Calculated properties

PET-MAD-S 1.6 (machine-learned potential) predicts that SrAgSi₃ (strontium silver silicide) (space group I4mm, #107) has an atomic volume of 19.7 Å^3/atom.
HSE12 predicts that the Zr-Au-Cu compound Zr₂AuCu (space group I4/mmm, #139) has an atomic volume of 18.6 Å^3/atom.
PET-OMat-S+D3(BJ) (machine-learned potential) predicts that stannite Cu2HgGeTe4 (space group I-42m) has a formation energy from the elements of -0.05 eV atom⁻¹.
evGW0@PBEsol predicts that NaBiHf₂O₆ (sodium bismuth hafnium oxide) (space group Imm2, #44) (+2% [001] uniaxial strain) has a calculated electronic band gap of 4.50 eV.
PET-MAD-S 1.6 (machine-learned potential) predicts that disodium diselenide (space group R3m, #160) has an atomic volume of 25.6 Å^3/atom.
BLYP gives BeSr₃N₂O (space group P4/mmm, #123) a calculated smallest direct gap of 1.125 eV.
PBEsol+DMFT predicts that ScNi₂Si (scandium nickel silicide) (space group P6₃/mmc, #194) has a highest long-lived on-site d-electron moment in the paramagnetic (PM) phase of 0.043 Bohr magnetons, an instantaneous d-shell moment (maximum over sites) of 0.989 Bohr magnetons and a m*/m_band of 1.103.
MACE-MPA-0 (machine-learned potential) predicts that MgCd2Bi2 (space group P-3m1) (remark: without LO-TO splitting) has a highest phonon wavenumber at q = 0 (without LO–TO splitting) of 136 cm^-1.
DFT-PBEsol gives Na₂SrPbBr₆ (sodium strontium lead bromide) (space group R3, #146) a static dielectric constant κ of 8.5.
CHGNet 0.3.0 (machine-learned potential) gives rock-salt InP (space group Fm-3m) an atomic volume of 21.2 Å^3/atom. Measurements on InP (F-43m) find a volume of 25.27 Å³/atom (diffraction).
DFT (r2SCAN) predicts that ScYSe₂O₆F₂ (space group Pm, #6) has a static dielectric constant κ of 10.0.
DFT-PBEsol predicts that MoAl₂SrBa₂O₉ (space group P-3m1, #164) has a directional harmonic mean hole mass ⟨1/mh*⟩⁻¹ of 1.108 m_0, a Hill shear modulus of 86.51 GPa, a Hill-averaged Young's modulus of 219.9 GPa, a stiffness matrix element C11 of 308.0 GPa, a stiffness matrix element C12 of 103.1 GPa and a stiffness matrix element C13 of 73.79 GPa.
DFT (r2SCAN) gives SrNiAuCd (space group R3m) a density of states within about 0.2 eV of the Fermi energy of 0.437 states/eV per atom and a Fermi-surface average of vF of 5.558 10⁵ m/s.
DFT (r2SCAN) predicts that Sr₄Sb₂O (space group I4mm, #107) has an atomic volume of 30.7 Å^3/atom.
DFT (r2SCAN) gives the Ta-W-Mo compound TaW₃Mo₄ (space group Pmmm, #47) ((100) biaxial strain, ε = +1.5%) a lowest optical phonon frequency at Γ (imaginary shown as negative) of 97.46 cm^-1.
DFT (r2SCAN) gives the Ta-Cr compound Ta₃Cr (space group Pm-3n, #223) a mass per unit volume of 14.43 g/cc, an average nearest-neighbor distance ⟨dNN⟩ of 2.653 Å, an a of 5.154 Å and an average distance from the Ta site to its 14 nearest neighbors of 2.995 Å.
DFT-PBEsol gives SrLuAgSe₃ (strontium lutetium silver selenide) (space group Cmcm, #63) a formation energy from the elements of -1.48 eV atom⁻¹.
PET-OMat-S (machine-learned potential) gives Nb₂WMoC₄ (niobium tungsten molybdenum carbide) (space group P3m1, #156) a stiffness matrix element C44 of 131.5 GPa, a Hill-averaged Poisson ratio of 0.273, a vL (polycrystal) of 7.446 km/s, a transverse acoustic velocity vT in polycrystalline form of 4.163 km/s and a Debye characteristic temperature from elastic data of 618.6 K.
PET-OMat-S (machine-learned potential) predicts that VB4 (space group Immm) has a Hill shear modulus of 238.2 GPa, a Hill-averaged Young's modulus of 542.3 GPa, a Hill-averaged Poisson ratio of 0.138, a vL (polycrystal) of 11.96 km/s, a transverse acoustic velocity vT in polycrystalline form of 7.753 km/s and a Debye characteristic temperature from elastic data of 1272 K.
rVV10 gives PdSnTe₃S (space group Cm, #8) an atomic volume of 26.8 Å^3/atom.
DFT (r2SCAN) predicts that GaZr₄O₂S (space group P-6m2, #187) has a formation energy from the elements of -1.81 eV atom⁻¹.
DFT (r2SCAN) predicts that CaMgGe₃ (calcium magnesium germanide) (space group Pmn2₁, #31) has an atomic volume of 24.5 Å^3/atom.
vdW-DF3-opt2 gives PbCl₂F (space group I4/mmm, #139) a directional harmonic mean hole mass ⟨1/mh*⟩⁻¹ of 0.593 m_0.
r2SCAN+SOC gives the Ca-Au-Ag-Zn compound CaAu₂AgZn₂ (space group P-3m1, #164) ((0001) biaxial strain, ε = -1%) (remark: doubtful) an E(ε) − E(0) of 2.180 meV/atom.
DFT (r2SCAN) gives NaK₂AgO₂ (sodium potassium silver oxide) (space group I4/mmm, #139) a formation energy from the elements of -1.05 eV atom⁻¹.
hybrid DFT (HSE06) gives Rb2MoI4Br2 (space group I4/mmm) a largest local spin magnetic moment μ_spin of 1.913 Bohr magnetons.
N12 gives CrBa₂SbO₆ (space group Fm-3m, #225) ((111) biaxial strain, ε = +1.5%) (remark: without LO-TO splitting) a highest phonon wavenumber at q = 0 (without LO–TO splitting) of 715 cm^-1.
r2SCAN+SOC gives PtK₂SeS (space group C2/c, #15) an E_mix (ref. K₂PtSe₂ and K₂PtS₂, both Immm) of 7.676 meV/atom.
DFT (LDA) gives Hg₄SiGe₃Se₄ (space group Cm, #8) (remark: doubtful: it includes the strain energy of another functional's geometry) a formation energy from the elements of -0.06 eV atom⁻¹.
hybrid DFT (HSE06) predicts that the Rh-Ni-Zn compound RhNiZn₂ (space group P4/mmm, #123) has a lowest optical phonon frequency at Γ (imaginary shown as negative) of 94.71 cm^-1.
DFT-PBEsol predicts that CdSnGeZnS4 (space group Pm) has an atomic volume of 22.3 Å^3/atom.
PET-MAD-S 1.6+D3(BJ) (machine-learned potential) predicts that HgMg₄S₂Se₃ (space group R3m, #160) (+3.6% shear, axes [11-20] and [0001]) has an E(ε) − E(0) of 1.795 meV/atom and a shear stress of 0.601 GPa.